Calculated properties

RhInSb2 (P21/c); r²SCAN+rVV10; volume: 23.2 Å³/atom
Co3MnSe4 (P-3m1); r²SCAN+rVV10; volume: 17.9 Å³/atom
InGaO2 (P21/m); DFT-r2SCAN; volume: 14.0 Å³/atom
MgVCoPd5 (P4/mmm); DFT-PBEsol; volume: 13.9 Å³/atom
CaB2TeO6 (P32); DFT-r2SCAN; volume: 11.8 Å³/atom
Cu₃SiTe (No. 13); DFT-r2SCAN; volume: 17.4 Å³/atom
NaV3S6 (P-1); DFT-r2SCAN; volume: 20.4 Å³/atom
Mg₂SiO₄ (dimagnesium silicate) (No. 139); DFT-r2SCAN; volume: 9.1 Å³/atom; vs lab value: Mg2SiO4 (Pnma): volume = 10.34 Å³/atom (diffraction)
Ag₃As (trisilver arsenide) (No. 44); r²SCAN+rVV10; volume: 17.5 Å³/atom
AgSn2Bi3 (P-3m1); r²SCAN+rVV10; volume: 28.9 Å³/atom
WOSe (No. 44); r²SCAN+rVV10; volume: 16.4 Å³/atom
Re₂IrRhCu₂S₈ (No. 121); DFT-HSE06; volume: 16.6 Å³/atom
CaTiO₃ (calcium titanium oxide) (No. 161); DFT-r2SCAN; volume: 11.3 Å³/atom; vs lab value: CaTiO3 (Pnma): volume = 11.17 Å³/atom (298 K, diffraction)
GaP3N6 (P6/mmm); r²SCAN+rVV10; volume: 11.3 Å³/atom
copper gallium oxide CuGaO₃ (No. 71); DFT-r2SCAN; volume: 10.7 Å³/atom
aluminum ruthenium oxide AlRuO₄ (No. 65); DFT-r2SCAN; volume: 9.8 Å³/atom
bismuth telluride Bi₄Te₅ (No. 160); HSE06+D3; volume: 32.7 Å³/atom
Fe₂SBr₂ (No. 22); r²SCAN+rVV10; volume: 24.4 Å³/atom
Cs₇CNBr₆ (No. 1); DFT-r2SCAN; volume: 37.5 Å³/atom
scandium cobalt antimonide Sc₆CoSb₂ (No. 189); DFT-PBEsol; volume: 21.0 Å³/atom
SbI₂Cl (No. 62); r²SCAN+rVV10; volume: 38.3 Å³/atom
Ge2NbO6 (P21/c); DFT-r2SCAN; volume: 10.0 Å³/atom
barium manganese chromium fluoride BaMn₂Cr₂F₁₂ (No. 160); DFT-r2SCAN; volume: 15.2 Å³/atom
lithium manganese molybdenum oxide LiMn₂MoO₄ (No. 139); r²SCAN+U; volume: 10.6 Å³/atom
ordered Mg₀.₅Zn₂.₅Ir (No. 25); DFT-r2SCAN; volume: 15.2 Å³/atom
V3Te2Se (Cmcm); r²SCAN+rVV10; volume: 21.2 Å³/atom
YMg2O2(PO4) (P-1); r²SCAN+rVV10; volume: 11.0 Å³/atom
Hf₆Nb₂Mn₁₁ intermetallic (No. 166); DFT-r2SCAN; volume: 16.3 Å³/atom
scandium niobium oxide Sc₂NbO₅ (No. 4), NM calculation; DFT-r2SCAN; volume: 13.1 Å³/atom
CrScCAs (No. 186); DFT-r2SCAN; volume: 13.8 Å³/atom
tungsten iridium silicide WIr₃Si₄ (No. 11); DFT-r2SCAN; volume: 14.2 Å³/atom
RuIrSn₆ intermetallic (No. 85); DFT-PBEsol; volume: 22.0 Å³/atom